Calculated properties

FeRu3Ga12 in Amm2, +1.2% biaxial strain in the (001) plane / PBEsol / volume: 17.1 Å³/atom
CdHg₂S₄Zn in I4̄ / PBEsol+D3(BJ) / volume: 22.9 Å³/atom
MoRuTaTi in P4mm / MS0 / volume: 15.5 Å³/atom
Au₂F₈LiNa in C2/m / PBE0 / volume: 14.8 Å³/atom
β-AgMgSb in P4/nmm, +2.25% biaxial strain in the (100) plane / HSE06 / volume: 22.9 Å³/atom; vs experimental value: unstrained AgMgSb (I-4c2): volume = 22.27 Å³/atom (diffraction)
AsCu₂Ge₄Sb₅ in Cm / HSEsol+SOC / volume: 25.9 Å³/atom
D022 NbAl3 in I4/mmm / LDA / volume: 15.3 Å³/atom
Ag₂CdGeS₂Te₂ in Fmm2 / LDA / volume: 25.9 Å³/atom
NaSbTe₂ in P4mm / PET-OMat-S+D3(BJ) (machine-learned potential) / volume: 30.1 Å³/atom
Al4PAs2Sb in R3m, +3% uniaxial strain along [0001] / SCAN / volume: 24.1 Å³/atom
Pd₂Ta in Immm, -0.75% biaxial strain in the (100) plane / SevenNet-l3i5 (machine-learned potential) / volume: 15.9 Å³/atom; vs experimental value: unstrained Pd2Ta (Immm): volume = 15.36 Å³/atom (diffraction)
F₃Na₃O₃W in R3, -1.2% uniaxial strain along [0001] / AM05 / volume: 13.8 Å³/atom
As₂B₂GaN in P3m1 / BLYP / volume: 14.0 Å³/atom
AlLi₂ in Cmmm / HISS / volume: 16.4 Å³/atom
ZnGa2SnN4 in I-42m / r²SCAN / volume: 12.4 Å³/atom
delafossite ScCuO2 in R-3m, -2.4% uniaxial strain along [1-100] / r²SCAN+D3(BJ)-ATM / volume: 12.4 Å³/atom; vs experimental value: unstrained ScCuO2 (R-3m): volume = 12.75 Å³/atom (diffraction)
AlAsGa₄N₄ in I4̄m2, at 20 GPa / LDA / volume: 11.5 Å³/atom
Cl₂Pb₂Te in P3̄m1 / WC / volume: 30.3 Å³/atom
Co₅NbTi₄ in P4/mmm / PBEsol / volume: 12.8 Å³/atom
Co₄Fe₃Ga in P4/mmm / HISS / volume: 11.9 Å³/atom
Cu₄O₃ in I4₁/amd / PBEsol (remark: doubtful) / volume: 11.7 Å³/atom; vs experimental value: volume = 12.09 Å³/atom (diffraction)
Y2IrSi in Amm2, -2% uniaxial strain along [001] / HSE06 / volume: 21.8 Å³/atom
half-Heusler TiIrAs in F-43m, at 4 GPa / mBEEF / volume: 16.4 Å³/atom
Ba₂S₆SnTi in Fm3̄m / r²SCAN / volume: 23.9 Å³/atom